formula  symmetry  case  theory  mean atomic volume [Å³ per atom]  measured
BaSrPt₂As₂  P-3m1  -  PBEsol  24.3  -
Ga3Al2N3Bi2  R3m  -  MACE-MPA-0 (machine-learned potential)  18.5  -
YScInN₃  P3m1  -  PBE  13.1  -
AlB₃As₄  Imm2  -  PBE+D3(BJ)  19.3  -
WSO₆  P4/mmm  -  MACE-MPA-0 (machine-learned potential)  12.2  -
CsCu₂Br₃  Cmcm  -  PET-OMAD-S (machine-learned potential)  27.9  volume = 29.52 Å³/atom (diffraction)
wurtzite MgTe  P63mc  -  SevenNet-l3i5 (machine-learned potential)  34.5  volume = 33.00 Å³/atom (diffraction)
Pb7S4Se3  R-3m  R-3m order with 29% unlike pairs  PBEsol  26.8  -
PbZn₂SSe₂  P-3m1  -  PBE  21.5  -
Zr₃Si₃N₈  R3  uniaxial strain ε = +1.6% along [0001]  SevenNet-l3i5 (machine-learned potential)  12.0  -
AlB₃N₄  Imm2  at p = 3 GPa  PET-MAD-S 1.6+D3(BJ) (machine-learned potential)  9.1  -
TaWCo₆  P4/mmm  +0.8% (001) biaxial strain  r2SCAN  11.6  -
HZO (HfZrO₄)  P-4m2  -1.6% (001) biaxial strain  r2SCAN  10.9  -
PdCu4Al4Sn  Cm  +1% biaxial strain in the (001) plane  PET-OMat-S (machine-learned potential)  15.4  -
RuOs  Cmmm  -  PBE  14.6  -
Tb₁₀Ru₃Fe₃Ga₄  R3  -  PBE  21.6  -
HfSiC₂  P6₃mc  at p = 5 GPa  PBEsol  12.6  -
Co₂Ni₆Si₃Ge  P3m1  at p = 10 GPa  GFN1-xTB (tight binding)  10.7  -
Fe₃CoB₄  Pm  -1.5% (001) biaxial strain  PBE  7.8  -
WSTe  P-6m2  -  PBE+D3(BJ)  20.4  -
SbNbO₄  Pnna  -  SevenNet-l3i5 (machine-learned potential)  14.5  SbNbO4 (Pna21): volume = 13.47 Å³/atom (diffraction)
LiMgP  Pnma  -  PET-OMAD-S (machine-learned potential)  17.9  -
SC16 gallium(III) arsenide  -  at p = 1.5 GPa  Tersoff (force field)  20.1  GaAs (F-43m) at ambient pressure: volume = 22.59 Å³/atom (diffraction)
TiRu3O8  P2/m  -2% biaxial strain in the (001) plane  SevenNet-l3i5 (machine-learned potential)  10.6  -
In7P5As2  R3m  +0.5% biaxial strain in the (0001) plane  PBE  27.5  -
Ba2Sr2MoRuO8  Amm2  +2% biaxial strain in the (001) plane  SevenNet-l3i5 (machine-learned potential)  15.7  -
CrO3  Ama2  -1.5% uniaxial strain along [001]  PET-OMAD-S+D3(BJ) (machine-learned potential)  13.7  unstrained CrO3 (Ama2): volume = 14.71 Å³/atom (diffraction)
Al₅PAs₄  R3m  +0.5% (0001) biaxial strain  GFN1-xTB (tight binding)  21.7  -
CdZn6Se3Te4  R3m  +2% biaxial strain in the (0001) plane  PET-MAD-S 1.6 (machine-learned potential)  27.6  -
FeCrSi₂  P2₁  uniaxial strain ε = -1.5% along [100]  PBEsol  11.2  -
magnesium metasilicate (MgSiO₃)  Imm2  starting from the monoclinic Cm structure  SevenNet-0 (machine-learned potential)  8.8  MgSiO3 (Pbca): volume = 10.42 Å³/atom (diffraction)
SnMo₂ReS₈  P3m1  -  PBE+D3(BJ)  18.4  -